Computed values

At the HSE06@PBE level, the (0001) face of GaAlO₃ (gallium aluminum oxide) in No. 148 (17.7 Å slab) shows a CBM depth below vacuum of 2.34 eV.
According to GGA-PBE, strontium nitride fluoride(112̄0) in No. 166 (3.8 Å slab) has a CBM depth below vacuum of 1.73 eV.
According to SCAN, zincblende gallium arsenide(110) (12.2 Å slab) has a CBM depth below vacuum of 4.09 eV. Experiment gives it an electron affinity of 4.07 eV (single crystal, (110) face, photoelectric threshold minus gap).
According to r²SCAN+D3(BJ), BeSiP₂(112̄0) in No. 160 (10.8 Å slab) has a CBM depth below vacuum of 5.12 eV.
According to rVV10, a 2D sheet of SnBiSbTe₄ in No. 160 (1-layer-thick film) has a CBM depth below vacuum of 4.49 eV.
According to GGA-PBEsol, beta-mercury sulfide(110) in No. 216 (8.3 Å slab) has a CBM depth below vacuum of 4.84 eV.
According to rev-vdW-DF2, a 2D sheet of orthorhombic tin selenide in No. 62 (1-layer-thick film) (remark: doubtful: the k-points may have missed a band edge, or a crossing of bands) has a CBM depth below vacuum of 3.51 eV. In experiments on SnSe (orthorhombic (GeS-type, Pnma)), the electron affinity is 4.03 eV ((100) face, photoemission plus optical absorption).
At the PBE+D3 level, the (11-20) surface of LaLuO3 in P3m1 (5.6 Å film) shows a CBM depth below vacuum of 1.35 eV.
At the GGA-PBE level, the (112̄0) face of InAl₂P₃ (indium aluminum phosphide) in No. 156 (8.0 Å slab) shows a CBM depth below vacuum of 4.13 eV.
According to r²SCAN, tetragonal hafnium oxide(100) (10.7 Å slab) has a CBM depth below vacuum of 1.67 eV. When HfO2 (phase not stated) is measured, the electron affinity is 2.7 eV.
According to r²SCAN, the (001) face of galena (lead sulfide) (15.0 Å slab) has a CBM depth below vacuum of 3.35 eV. Experimentally, PbS (Fm-3m) has an electron affinity of 4.6 eV (300 K).
At the HSE level, the (110) face of YAl₂N₃ (yttrium aluminum nitride) in No. 36 (5.0 Å slab) shows a CBM depth below vacuum of 1.55 eV.
According to GGA-PBE, the (100) face of Na₂LiCo₃O₆ (sodium lithium cobalt oxide) in No. 12 (18.9 Å slab) has a CBM depth below vacuum of 2.53 eV.
At the r²SCAN level, the (100) surface of Bi2NbVO8 in I-4m2 (3.7 Å film) shows a CBM depth below vacuum of 3.89 eV.
According to GGA-PBE, M'-yttrium tantalate(010) (5.4 Å slab) has a CBM depth below vacuum of 3.00 eV.
At the GGA-PBE level, titanium orthosilicate(100) in No. 65 (15.6 Å slab) shows a CBM depth below vacuum of 6.52 eV.